Calculations on SnCSi₂O₈ (Pmmm) with DFT (PBE) yield a hole conductivity effective mass (directional harmonic mean) of 1.626 m_e.
With RPBE+D3, we obtain for BaNaP₆ (Cm) a density of states within about 0.2 eV of the Fermi energy of 0.192 states/eV per atom.
Calculations on LiAu₇O₄ (C2/m) with SevenNet-l3i5 (machine-learned potential) yield a lowest q = 0 optical phonon frequency ν_opt (minus sign if imaginary) of -109.1 cm-1.
Calculations on Ge₄SSe₂Te (Pm) (+2.25% shear strain between [100] and [010]) with rev-vdW-DF2 yield a hole conductivity effective mass (directional harmonic mean) of 0.462 m_e, an E_strain of 1.621 meV per atom and a τ_shear of 0.961 GPa.
With DFT-LDA, we obtain for TiMoGe₂ (P6̄m2) (+1.6% biaxial strain in the (0001) plane) a mean atomic volume of 15.4 Å³/atom.
Calculations on Pt₂PdRuSi₄ (Pm) with WC (remark: doubtful: it includes the strain energy of another functional's geometry) yield a heat of formation of -0.69 eV per atom.
Calculations on Ge₄S₂SeTe (Pm) with revTPSS yield a calculated band gap of 0.70 eV.
With DFT (PBEsol), we obtain for TiMo6 (Fmmm) (-0.8% biaxial strain in the (010) plane) a mean atomic volume of 15.2 Å³/atom.
With MACE-MPA-0 (machine-learned potential), we obtain for InN (+3% biaxial strain in the (0001) plane, other dimensions held) an E_strain of 23.11 meV per atom and an average of the two in-plane principal stresses (tension taken as positive) of 7.117 GPa.
Calculations on Ge₅Sn (I4̄m2) with DFT (PBE) (remark: doubtful) yield a density of states within about 0.2 eV of the Fermi energy of 0.057 states/eV per atom.
With r2SCAN meta-GGA, we obtain for Mn₃Pt (P4̄m2) a net magnetic moment μ of 0.00 μ_B/atom.
Calculations on Ga₂Al₂SbAs₃ (P4̄m2) with DFT (PBEsol) yield a B0 of 65 GPa.
Calculations on Sr₄ZrSn₃O₁₂ (Pmmm) (at 2 GPa) with r2SCAN meta-GGA yield a mean atomic volume of 13.5 Å³/atom.
With DFT (PBEsol), we obtain for alpha-Ge₃N₄ an a-axis lattice constant of 8.230 angstrom, a unit-cell parameter c of 5.951 angstrom, a theoretical density of 5.212 g/cm³, a ⟨dNN⟩ of 1.836 angstrom and a d_min(Ge–any atom) of 1.829 angstrom. Measurements on Ge3N4 (P31c) find a = 8.202, c = 5.941 Å (α) and a density of 5.25 g/cm³ (α).
Calculations on Al₂GaNSb₂ (P3m1) with DFT (PBEsol) yield a heat of formation of 0.11 eV per atom.
With DFT (PBEsol), we obtain for Ti₃W₂Al₁₁ (P4mm) (-1.6% uniaxial strain along [110]) a mean atomic volume of 15.0 Å³/atom.
With DFT (PBEsol), we obtain for an isolated sheet of SnI₂ (on the lattice of PbI2) an E_vac − E_VBM of 5.92 eV.
With r2SCAN meta-GGA, we obtain for PbSiCS (R3m) (at 2 GPa) (remark: doubtful) an electron effective mass m* of 0.45 m_e.
Calculations on GaVCGe (P3m1) with DFT-LDA yield a density of states within about 0.2 eV of the Fermi energy of 0.643 states/eV per atom, a mean magnitude of the group velocity on the Fermi surface of 2.791 10⁵ m/s, a degree of spin polarisation around EF of 34.29 % and a max. atomic spin moment ms of 0.584 Bohr magnetons.
With PW91, we obtain for InNi₃ (Cmmm) (on the lattice of PdNi3) a density of states within about 0.2 eV of the Fermi energy of 0.999 states/eV per atom, a degree of spin polarisation around EF of -35.46 % and a max. atomic spin moment ms of 0.333 Bohr magnetons.
With PET-MAD-S 1.6 (machine-learned potential), we obtain for AlTaO4 (Pbcn) (+1% biaxial strain in the (010) plane) a mean atomic volume of 10.1 Å³/atom. As measured, unstrained AlTaO4 (Pbcn) has a volume of 10.06 Å³/atom (diffraction).
With DFT-LDA, we obtain for NaCl (+2% uniaxial strain along [001]) a mean atomic volume of 21.0 Å³/atom. When unstrained NaCl (Fm-3m) is measured, the volume is 21.99 Å³/atom (293 K, diffraction).
Calculations on AlSb (F-43m) (+0.8% uniaxial strain along [110]) with PET-MAD-S 1.6 (machine-learned potential) (remark: without LO-TO splitting) yield a maximum zone-center phonon frequency (no LO-TO splitting) of 305 cm-1. In experiments on unstrained AlSb (F-43m), the highest zone-centre phonon is 319 cm⁻¹ (infrared reststrahlen reflectivity).
With PBEsol+U, we obtain for tetragonal SrZrO₃ (I4/mcm) a mean atomic volume of 13.7 Å³/atom. Measurements on SrZrO3 (Pnma) find a volume of 13.79 Å³/atom (diffraction).
With DFT (PBEsol), we obtain for tetragonal PbTiO₃ a mean atomic volume of 12.6 Å³/atom. Measurements on it find a volume of 12.62 Å³/atom (298 K, diffraction).
Calculations on BePbF4 (Pnma) (at 1 GPa) with DFT-LDA yield an electron effective mass m* of 0.77 m_e.
Calculations on Ga₃AlN₃As (P3m1) with PBEsol+D3(BJ) (remark: doubtful: it includes the strain energy of another functional's geometry) yield a heat of formation of -0.41 eV per atom.
Calculations on YGa₃N₄ (Pm) (on the lattice of InGa3N4) with HSE06@PBE yield a calculated direct gap Eg,dir of 2.940 eV.
Calculations on Si3C2Ge (Imm2) (+1.6% uniaxial strain along [100], other dimensions held) with DFT (PBEsol) (remark: doubtful) yield an E_strain of 2.164 meV per atom.
With PBE+U, we obtain for ZnO (+1.6% uniaxial strain along [1-100], other dimensions held) a calculated band gap of 1.40 eV. As measured, unstrained ZnO (adamantine, P63mc) has a band gap of 3.3 eV (300 K).
Calculations on WMoN₂ (P6̄m2) with DFT (PBE) yield a mean atomic volume of 10.2 Å³/atom.
With DFT (PBEsol), we obtain for ThSi (P6₃/mmc) (+3% uniaxial strain along [0001]) an a-axis lattice constant of 5.006 angstrom, a unit-cell parameter c of 6.124 angstrom, a theoretical density of 6.499 g/cm³, a ⟨dNN⟩ of 2.890 angstrom, a shortest Th–X distance (X in the first shell) of 2.890 angstrom and a longest Th bond length in the first coordination shell of 3.062 angstrom. When unstrained ThSi (B27, Pnma) is measured, the density is 9.03 g/cm³ (calculated from lattice constants, X-ray).